[GGA-PBEsol] hexagonal MnAs [P63/mmc]: volume per atom = 14.9 Å3/atom; vs experiment: MnAs (Pnma): volume = 16.73 Å³/atom (diffraction)
[PET-OMat-S (machine-learned potential)] rhombohedral PbSnS2 [R-3m]: elastic constant C44 = 42.79 GPa
[GGA-PBEsol] B2 MoW [Pm-3m]: electronic density of states near the Fermi level (within about 0.2 eV) = 0.547 states/eV per atom
[PET-OMat-S (machine-learned potential)] NaLiBi2Se4 [P4mm] (remark: without LO-TO splitting): top zone-centre optical mode = 235 cm^-1
[GGA-PBEsol] orthorhombic ZrS2 [Pca21], -1.5% strain applied along the [100] axis: directionally averaged hole effective mass (harmonic mean) = 0.409 m₀, strain energy E_s = 2.036 meV per atom, tension-positive uniaxial stress = -2.230 GPa
[PW91] rhombohedral MoSn3S8 [R-3m]: bulk modulus B = 34 GPa
[PBE+D3(BJ)] tetragonal Fe4SeTe3 [P4mm]: E_form = -0.11 eV atom⁻¹
[GGA-PBEsol] WZ AlAs: shear modulus (VRH average) = 37.99 GPa, aggregate Young's modulus Y (VRH) = 96.97 GPa, elastic constant C11 = 128.2 GPa, elastic constant C12 = 50.65 GPa, elastic constant C13 = 36.43 GPa; vs experiment: AlAs (F-43m): shear modulus = 44 GPa, Young's modulus = 116 GPa
[SevenNet-l3i5 (machine-learned potential)] orthorhombic V2TaMoSi4 [Pmm2] (remark: doubtful: it relaxed to a cell whose proportions differ from the given one's by over 8%): lowest zone-centre optic mode frequency (negative when imaginary) = 81.57 cm^-1
[TPSS] orthorhombic Sn2GeSi5 [Cmm2] (remark: doubtful: the gap is so narrow that the bands may be inverted): directionally averaged hole effective mass (harmonic mean) = 0.161 m₀
[rev-vdW-DF2] CdI2-type SnSe2: directionally averaged hole effective mass (harmonic mean) = 0.587 m₀
[vdW-DF] hcp Zn [P63/mmc], +2.25% biaxial strain in the (11-20) plane: lowest zone-centre optic mode frequency (negative when imaginary) = 54.46 cm^-1
[MACE-MPA-0+D3(BJ) (machine-learned potential)] In5PAs2Sb2 [Imm2]: Θ_D (elastic) = 196.4 K
[rev-vdW-DF2] alpha-SnSe [Pnma], ε = +1.5% along [100], all other strain components zero: average distance from each atom to its closest neighbor = 2.784 Å, shortest center-to-vertex distance in the Se coordination polyhedron = 2.784 Å, distance from selenium to the furthest atom in its first coordination sphere = 2.841 Å
[GGA-PBE] V2NiS5, sheet: WF = 5.70 eV
[GGA-PBE] Cu2CrSnS4 [I-42m]: magnetic moment = 0.26 μB per atom